## In₁₅Y₁₅LiAsO₄₈ [P1]
HSE results
E_f: -2.55 eV/atom

## Y5Te6 [R-3m], no spin
r2SCAN+rVV10 results
E_f: -1.57 eV/atom

## Sc2V3O8 [P-1]
r2SCAN+U results
E_f: -3.06 eV/atom

## AgLi₂AsS₄ [I4̄]
r2SCAN+rVV10 results
E_f: -0.67 eV/atom

## Lu₉Ca₂Na₄CsO₁₈ [C2/m]
r²SCAN results
E_f: -3.25 eV/atom

## HfICl2 [Pmmn]
r2SCAN+rVV10 results
E_f: -1.67 eV/atom

## Dy₂O₃ [Pbcn]
r²SCAN results
E_f: -3.85 eV/atom
experiment: Dy2O3 (Ia-3): formation enthalpy = -1864 kJ/mol (powder, 298.15 K, assessed combustion and solution calorimetry)

## HgNa₂Te [Fm3̄m]
r2SCAN+rVV10 results
E_f: -0.76 eV/atom

## TaTiGeSi₃ [C2]
r²SCAN results
E_f: -0.43 eV/atom

## MgS [Cm]
r²SCAN results
E_f: -1.63 eV/atom
experiment: MgS (Fm-3m): formation enthalpy = -347 kJ/mol (298 K)

## In₅Zr₂Te₂ [I4/mmm]
r2SCAN+rVV10 results
E_f: -0.46 eV/atom

## Ga₂Mg₅La₁₀Ge₃O₂₉ [P1]
r2SCAN+U results
E_f: -3.19 eV/atom

## AlTi₈B₁₈ [P6/mmm]
r²SCAN results
E_f: -0.99 eV/atom

## Al₂CO [Pna2₁]
r²SCAN results
E_f: -1.42 eV/atom

## ordered SrHf₀.₂₅Ti₀.₇₅O₃ [I4₁/a]
HSE results
E_f: -3.31 eV/atom

## Cr₄Al₃MnO₁₂ [P1̄]
r2SCAN+U results
E_f: -2.68 eV/atom